Simulation summary

formula  space group  case  method  result  lab value
WS2  R-3m  -  rVV10  second-order elastic constant C<sub>13</sub> 19.96 GPa; second-order elastic constant C<sub>33</sub> 67.38 GPa; second-order elastic constant C<sub>44</sub> 14.91 GPa; isotropic Poisson ratio (VRH) 0.214  -
C<sub>6</sub>H<sub>4</sub>BrNO<sub>3</sub>  P2<sub>1</sub>/c  at 3 GPa  optB88-vdW  electron band mass 1.65 m_0  -
Cd<sub>2</sub>CuC<sub>10</sub>N<sub>4</sub>O<sub>8</sub>H<sub>14</sub>Cl<sub>4</sub>  P-1  -  PBEsol+U  cell volume per atom 12.1 A^3/atom  volume 12.39 Å³/atom (190 K, diffraction)
Au<sub>2</sub>NiSn  P4/mmm  -  WC  electronic DOS in a window of about ±0.2 eV centered on the Fermi energy 0.605 states/eV per atom  -
HfScCu2Si2  P21/m  -  DFT (r2SCAN)  cell volume per atom 15.3 A^3/atom  -
2H-VTe<sub>2</sub>  -  -  hybrid DFT (HSE06)  total magnetic moment per atom 0.33 μ_B/atom  -
Ru<sub>3</sub>Co<sub>2</sub>Rh<sub>3</sub>  Pmm2  at 7.5 GPa  BEEF-vdW  total magnetic moment per atom 0.39 μ_B/atom  -
Cr2SbTe6  P-31m  -  r2SCAN+rVV10  total magnetic moment per atom 0.53 μ_B/atom  -